Simulation summary

* Pt2 S4 Se4 Ti1 Zr1 in C2/m: SevenNet-0+D3(BJ) (machine-learned potential) bulk modulus B0 56 GPa
* O2 S2 Sb4 Se1 Te1 in Cm, uniaxial strain ε = -1% along [010]: PET-OMat-S+D3(BJ) (machine-learned potential) lowest optical phonon frequency at Γ (imaginary shown as negative) 44.67 1/cm
* Al3 Ga3 In1 N7 in R3m: r²SCAN lowest optical phonon frequency at Γ (imaginary shown as negative) 61.43 1/cm, lattice contribution to the c-axis thermal conductivity at 300 K 29.49 W/(m·K)
* Pb2Sb2O7 in C2/m: SOGGA calculated minimum direct energy gap 1.313 eV
* Ba3 S8 Si2 Sr1 in C2: r²SCAN average electron effective mass 0.95 m_e
* 3R-AgAlO₂, +1% biaxial strain parallel to (0001): r²SCAN E(ε) − E(0) 2.413 meV per atom, mean in-plane stress (negative in compression) 3.751 GPa
* Hg1 Ti1 in Pmma: GGA-PBEsol mean atomic volume 18.0 A^3/atom; vs lab value: Hg1 Ti1 (P4/mmm): volume = 18.29 Å³/atom (diffraction)
* Cr1 V7 in I4/mmm, +3% biaxial strain in (001), no Poisson relaxation: HSE (remark: without LO-TO splitting) maximum zone-center phonon frequency (no LO-TO splitting) 259 1/cm